crystal; space group; system; theory; remark; result; expt.
rhombohedral CsNaF2; R-3m, no. 166; (11-20) surface, t_film = 3.8 Å; HSEsol; -; computed Eg^dir 6.314 eV; -
Mg2SnSiN4; I-4; neutral Sn interstitial, 32-atom cell, from the pure elements; PET-OMat-S+D3(BJ) (machine-learned potential); -; E_form 7.5 eV; -
trigonal SnSi3Ge4; P3m1, no. 156; neutral Si_Ge (site 5 of 8), 48-atom supercell, elemental reference states; DFT-PBE; -; E_form 0.0 eV; -
monoclinic TiW4; C2/m, no. 12; (001) surface, t_film = 8.2 Å; DFT-PBEsol; -; specific surface energy 4.0 J/m2; -
tetragonal CsPbICl2; P4/mmm, no. 123; -; DFT-PBE; -; bulk modulus K 19 GPa; -
hexagonal Cu3Sn; P63/mmc, no. 194; neutral V_Cu, 24-atom host supercell, Sn-rich regime; DFT-r2SCAN; -; E_form 0.4 eV; -
1T-PtSe2; P-3m1, no. 164; -; DFT (LDA); -; density of electronic states g(E) within roughly 0.4 eV on either side of the Fermi level 0.267 states/eV per atom; -
scheelite-type CaMoO4; I41/a, no. 88; (001) surface, t_film = 5.8 Å; DFT-PBE; -; computed band gap 3.6 eV; bulk CaMoO4 (I41/a): band gap = 4.76 eV (single crystal, optical absorption edge)
orthorhombic Pd4Co2Si3; Amm2, no. 38; (010) surface, t_film = 20.6 Å; DFT-r2SCAN; doubtful: it includes the strain energy of another functional's geometry; specific surface energy 2.0 J/m2; -
cubic Ta3TiC4; Pm-3m, no. 221; neutral V_C (next to 6 Ta), 32-atom supercell, elemental reference states; MACE-MPA-0 (machine-learned potential); -; E_form 0.6 eV; -
Ga6Te2SSe3; -; isolated sheet; DFT-PBEsol; doubtful; ionization potential (IP) 5.6 eV; -
wurtzite GaP; P63mc, no. 186; (10-10) surface, t_film = 13.3 Å; HSE06@PBE; -; ionization potential (IP) 5.6 eV; GaP (F-43m): ionisation energy = 6.01 eV
orthorhombic NiFe; Cmmm, no. 65; Cu_Fe (site 1 of 2), 1-in-18 replacement; DFT-PBE; -; substitution energy E_sub 0.2 eV; -
tetragonal Ta4N4Se3S; I4mm, no. 107; -; DFT-PBEsol; -; E_form -0.9 eV/atom; -
SnHfGe2; R3m; Ga substituting for Hf, 1 in 7; DFT-PBE; -; density of electronic states g(E) within roughly 0.4 eV on either side of the Fermi level 0.345 states/eV per atom; -
tetragonal GaPO4; I-4, no. 82; (100) surface, t_film = 7.4 Å; PW91; -; computed band gap 3.2 eV; bulk GaPO4 (P3121): band gap = 7.1 eV
orthorhombic LuSc2N3; Immm, no. 71; (010) surface, t_film = 4.6 Å; LAK; -; ionization potential (IP) 3.4 eV; -
orthorhombic TiMo2; Fmmm, no. 69; (010) surface, t_film = 9.1 Å; PET-OMat-S (machine-learned potential); -; specific surface energy 2.4 J/m2; -
Cd5Se4Te; F222; -; PET-MAD-S 1.6+D3(BJ) (machine-learned potential); -; mean atomic volume 30 Å^3/atom; -
CaF2; -; (111) film, about 9 Å thick; DFT-HSE06; -; ionization potential (IP) 9.7 eV; -
trigonal Sn2S3Se; P3m1, no. 156; Cl_S (site 3 of 3), 1-in-12 replacement; DFT (LDA); doubtful: it includes the strain energy of another functional's geometry; substitution energy E_sub -0.6 eV; -
orthorhombic MgCO3; Pnma, no. 62; (110) surface, t_film = 7.0 Å; DFT (LDA); -; ionization potential (IP) 6.5 eV; -
Hf2Zr2SeS3Te4; -; isolated sheet; DFT-PBEsol; -; E_mix (reference: HfZrSe2Te2 and HfZrS2Te2 sheets of the same type) 0.454 meV atom⁻¹; -
rhombohedral SnGeSi4N8; R3m, no. 160; neutral V_N (next to 1 Ge and 3 Si), 28 atoms per supercell; HSEsol; -; "computed largest spacing between adjacent energy levels near the Fermi level 0.971 eV; computed HOMO-LUMO gap 0.000 eV"; -